DFT results

We ran SevenNet-0 (machine-learned potential) on cubic TaTiFe4 (No. 216) and found that its G_VRH is 49.34 GPa, its polycrystalline Young's modulus (Hill) is 132.3 GPa, its elastic tensor component C11 is 198.0 GPa, its elastic tensor component C12 is 109.1 GPa, its elastic tensor component C44 is 52.92 GPa and its isotropic Poisson ratio (VRH) is 0.341.
When CuIn3P2S2 (P-4m2) is calculated with LDA, the G_VRH is 29.30 GPa, the polycrystalline Young's modulus (Hill) is 77.62 GPa, the elastic tensor component C11 is 125.4 GPa, the elastic tensor component C12 is 37.27 GPa, the elastic tensor component C13 is 61.13 GPa and the elastic tensor component C33 is 94.72 GPa.
When rhombohedral ZnLa2SiO6 (No. 148) is calculated with MACE-MPA-0 (machine-learned potential), the G_VRH is 70.55 GPa, the polycrystalline Young's modulus (Hill) is 185.4 GPa, the elastic tensor component C11 is 260.1 GPa, the elastic tensor component C12 is 129.1 GPa, the elastic tensor component C13 is 102.3 GPa and the elastic tensor component C33 is 310.1 GPa.
We ran GGA-PBEsol on tetragonal K2Mg2PAs (No. 99) and found that its G_VRH is 20.40 GPa, its polycrystalline Young's modulus (Hill) is 50.07 GPa, its elastic tensor component C11 is 74.01 GPa, its elastic tensor component C12 is 8.46 GPa and its elastic tensor component C13 is 17.44 GPa.
We ran SevenNet-0+D3(BJ) (machine-learned potential) on trigonal GeAlSbSe (No. 156) and found that its G_VRH is 13.55 GPa, its polycrystalline Young's modulus (Hill) is 36.90 GPa, its elastic tensor component C11 is 63.90 GPa, its elastic tensor component C12 is 31.80 GPa, its elastic tensor component C13 is 32.62 GPa and its elastic tensor component C33 is 81.09 GPa.
We ran GGA-PBEsol on SrMg4SO4 (C2/m) and found that its G_VRH is 32.84 GPa, its polycrystalline Young's modulus (Hill) is 88.02 GPa, its maximum zone-centre vibrational frequency of the computational cell is 506.9 cm^-1, its isotropic Poisson ratio (VRH) is 0.340, its speed of sound (longitudinal, polycrystalline) is 6.113 km/s and its polycrystalline transverse sound velocity is 3.008 km/s.
When tetragonal CuGaCl4 (No. 82) is calculated with vdW-DF (remark: doubtful: it relaxed to a cell whose proportions differ from the given one's by over 8%), the G_VRH is 6.62 GPa, the polycrystalline Young's modulus (Hill) is 17.01 GPa, the elastic tensor component C11 is 17.56 GPa, the elastic tensor component C12 is 7.94 GPa and the elastic tensor component C13 is 12.02 GPa.
When trigonal LuSc2S3 (No. 164) is calculated with PET-OMat-S (machine-learned potential), the G_VRH is 38.00 GPa, the polycrystalline Young's modulus (Hill) is 101.1 GPa, the elastic tensor component C11 is 148.6 GPa, the elastic tensor component C12 is 61.08 GPa, the elastic tensor component C13 is 87.09 GPa and the elastic tensor component C33 is 123.5 GPa.
We ran PET-MAD-S 1.6 (machine-learned potential) on Pd7Au (C2/m) and found that its G_VRH is 39.00 GPa, its polycrystalline Young's modulus (Hill) is 108.1 GPa, its maximum zone-centre vibrational frequency of the computational cell is 209.8 cm^-1, its mixing enthalpy (reference states: Pd and Au, both in space group P63/mmc) is -7.342 meV per atom, its isotropic Poisson ratio (VRH) is 0.386 and its speed of sound (longitudinal, polycrystalline) is 4.060 km/s.
When rhombohedral InBiTe2 (No. 166) is calculated with PET-MAD-S 1.6 (machine-learned potential), the G_VRH is 16.30 GPa, the polycrystalline Young's modulus (Hill) is 41.72 GPa, the elastic tensor component C11 is 59.13 GPa, the elastic tensor component C12 is 16.88 GPa, the elastic tensor component C13 is 24.71 GPa and the elastic tensor component C33 is 37.44 GPa.
When tetragonal Mg5CdZn2O8 (No. 123) is calculated with MACE-MPA-0 (machine-learned potential), the G_VRH is 78.80 GPa, the polycrystalline Young's modulus (Hill) is 200.5 GPa, the elastic tensor component C11 is 270.0 GPa, the elastic tensor component C12 is 72.79 GPa, the elastic tensor component C13 is 103.5 GPa and the elastic tensor component C33 is 219.9 GPa.
When rhombohedral NbMo4 (No. 166) is calculated with PET-OMat-S (machine-learned potential), the G_VRH is 96.70 GPa, the polycrystalline Young's modulus (Hill) is 255.0 GPa, the elastic tensor component C11 is 356.4 GPa, the elastic tensor component C12 is 163.9 GPa, the elastic tensor component C13 is 181.9 GPa and the elastic tensor component C33 is 338.7 GPa.
When tetragonal PdCu2Al (No. 123) is calculated with PET-OMAD-S (machine-learned potential), the G_VRH is 59.14 GPa, the polycrystalline Young's modulus (Hill) is 157.2 GPa, the elastic tensor component C11 is 197.5 GPa, the elastic tensor component C12 is 137.2 GPa, the elastic tensor component C13 is 126.8 GPa and the elastic tensor component C33 is 199.4 GPa.
When tetragonal Zr2AuAs4 (No. 115) is calculated with PET-OMat-S (machine-learned potential), the G_VRH is 42.48 GPa, the polycrystalline Young's modulus (Hill) is 112.5 GPa, the elastic tensor component C11 is 161.5 GPa, the elastic tensor component C12 is 95.69 GPa, the elastic tensor component C13 is 77.37 GPa and the elastic tensor component C33 is 142.6 GPa.
We ran AM05 on cubic TaCoSi (No. 216) and found that its G_VRH is 121.8 GPa, its polycrystalline Young's modulus (Hill) is 307.7 GPa, its elastic tensor component C11 is 377.4 GPa, its elastic tensor component C12 is 136.0 GPa and its elastic tensor component C44 is 122.6 GPa.
When cubic Cs2NaLuI6 (No. 225) is calculated with GGA-PBEsol, the G_VRH is 7.27 GPa, the polycrystalline Young's modulus (Hill) is 18.67 GPa, the elastic tensor component C11 is 29.98 GPa, the elastic tensor component C12 is 6.67 GPa and the elastic tensor component C44 is 5.25 GPa.
We ran PET-OMat-S (machine-learned potential) on tetragonal silver aluminum ditelluride (No. 115) and found that its G_VRH is 15.77 GPa, its polycrystalline Young's modulus (Hill) is 42.11 GPa, its elastic tensor component C11 is 69.22 GPa, its elastic tensor component C12 is 22.55 GPa, its elastic tensor component C13 is 35.44 GPa and its elastic tensor component C33 is 58.93 GPa.
We ran PET-OMAD-S (machine-learned potential) on trigonal ScZrSnN (No. 164) and found that its G_VRH is 66.55 GPa, its polycrystalline Young's modulus (Hill) is 168.9 GPa, its elastic tensor component C11 is 204.2 GPa, its elastic tensor component C12 is 77.44 GPa, its elastic tensor component C13 is 80.90 GPa and its elastic tensor component C33 is 208.2 GPa.
When hexagonal TaZr3C2N2 (No. 187) is calculated with PET-OMat-S (machine-learned potential), the G_VRH is 144.9 GPa, the polycrystalline Young's modulus (Hill) is 361.7 GPa, the elastic tensor component C11 is 454.5 GPa, the elastic tensor component C12 is 135.7 GPa, the elastic tensor component C13 is 121.3 GPa and the elastic tensor component C33 is 487.3 GPa.
When triclinic Mg2BeHgZn2Te4S2 (No. 1) is calculated with PET-OMAD-S (machine-learned potential), the G_VRH is 19.90 GPa, the polycrystalline Young's modulus (Hill) is 52.64 GPa, the maximum zone-centre vibrational frequency of the computational cell is 514.1 cm^-1, the ΔE_mix vs. C2 Mg2BeHgZn2Te6 and C2 Mg2BeHgZn2S6 is 10.35 meV per atom, the isotropic Poisson ratio (VRH) is 0.322 and the speed of sound (longitudinal, polycrystalline) is 3.850 km/s.
We ran SevenNet-0+D3(BJ) (machine-learned potential) on rhombohedral MgIn2GeO6 (No. 146) and found that its G_VRH is 68.01 GPa, its polycrystalline Young's modulus (Hill) is 176.5 GPa, its elastic tensor component C11 is 275.9 GPa, its elastic tensor component C12 is 130.0 GPa, its elastic tensor component C13 is 84.09 GPa and its elastic tensor component C33 is 194.0 GPa.
When tetragonal Al4PAs2Sb (No. 111) is calculated with PET-OMAD-S (machine-learned potential), the G_VRH is 35.03 GPa, the polycrystalline Young's modulus (Hill) is 89.28 GPa, the elastic tensor component C11 is 97.11 GPa, the elastic tensor component C12 is 49.46 GPa, the elastic tensor component C13 is 50.44 GPa and the elastic tensor component C33 is 98.31 GPa.
When orthorhombic yttrium orthotantalate (No. 36) is calculated with GGA-PBEsol, the G_VRH is 71.38 GPa, the polycrystalline Young's modulus (Hill) is 175.6 GPa, the isotropic Poisson ratio (VRH) is 0.230, the speed of sound (longitudinal, polycrystalline) is 5.358 km/s and the polycrystalline transverse sound velocity is 3.173 km/s. When YTaO4 (P2/c) is measured, the Young's modulus is 182 GPa (film, nanoindentation).
We ran r²SCAN on tetragonal GaAlSb2 (No. 115) and found that its G_VRH is 33.45 GPa, its polycrystalline Young's modulus (Hill) is 83.41 GPa, its elastic tensor component C11 is 105.4 GPa, its elastic tensor component C12 is 20.36 GPa and its elastic tensor component C13 is 39.23 GPa.
When monoclinic HfSe2IBr (No. 5) is calculated with MACE-MPA-0+D3(BJ) (machine-learned potential), the G_VRH is 15.76 GPa, the polycrystalline Young's modulus (Hill) is 39.17 GPa, the maximum zone-centre vibrational frequency of the computational cell is 287.4 cm^-1, the ΔE_mix vs. C2/m HfSe2I2 and C2/m HfSe2Br2 is 9.936 meV per atom and the isotropic Poisson ratio (VRH) is 0.243.
When In4AsSb3 (P-4m2) is calculated with PET-OMAD-S (machine-learned potential), the G_VRH is 20.34 GPa, the polycrystalline Young's modulus (Hill) is 52.77 GPa, the elastic tensor component C11 is 74.70 GPa, the elastic tensor component C12 is 18.48 GPa, the elastic tensor component C13 is 35.87 GPa and the elastic tensor component C33 is 60.34 GPa.
We ran PET-OMat-S (machine-learned potential) on rhombohedral C3GeSi6 (No. 160) and found that its G_VRH is 70.42 GPa, its polycrystalline Young's modulus (Hill) is 176.3 GPa, its elastic tensor component C11 is 186.3 GPa, its elastic tensor component C12 is 41.66 GPa, its elastic tensor component C13 is 93.92 GPa and its elastic tensor component C33 is 293.3 GPa.
When trigonal BaLuO6I (No. 149) is calculated with MACE-MPA-0 (machine-learned potential), the G_VRH is 33.28 GPa, the polycrystalline Young's modulus (Hill) is 86.46 GPa, the elastic tensor component C11 is 150.4 GPa, the elastic tensor component C12 is 76.35 GPa, the elastic tensor component C13 is 32.41 GPa and the elastic tensor component C33 is 95.46 GPa.
We ran PET-OMAD-S (machine-learned potential) on half-Heusler VCoSn (F-43m) and found that its G_VRH is 54.74 GPa, its polycrystalline Young's modulus (Hill) is 147.3 GPa, its elastic tensor component C11 is 270.1 GPa, its elastic tensor component C12 is 103.7 GPa, its elastic tensor component C44 is 41.10 GPa and its isotropic Poisson ratio (VRH) is 0.346.
When tetragonal MgAc2O4 (No. 139) is calculated with MACE-MPA-0 (machine-learned potential), the G_VRH is 72.84 GPa, the polycrystalline Young's modulus (Hill) is 182.7 GPa, the elastic tensor component C11 is 229.8 GPa, the elastic tensor component C12 is 53.80 GPa, the elastic tensor component C13 is 82.14 GPa and the elastic tensor component C33 is 221.1 GPa.
We ran SevenNet-0 (machine-learned potential) on monoclinic CaCdH2O2F2 (No. 6) and found that its G_VRH is 24.23 GPa, its polycrystalline Young's modulus (Hill) is 64.60 GPa, its maximum zone-centre vibrational frequency of the computational cell is 3501 cm^-1, its ΔE_mix vs. Pmn21 CaHOF and Pmn21 CdHOF is -1.188 meV per atom, its isotropic Poisson ratio (VRH) is 0.333 and its speed of sound (longitudinal, polycrystalline) is 5.068 km/s.
When tetragonal Pt2CuAl4 (No. 123) is calculated with PET-MAD-S 1.6 (machine-learned potential), the G_VRH is 50.81 GPa, the polycrystalline Young's modulus (Hill) is 135.3 GPa, the elastic tensor component C11 is 222.5 GPa, the elastic tensor component C12 is 61.04 GPa, the elastic tensor component C13 is 115.6 GPa and the elastic tensor component C33 is 174.5 GPa.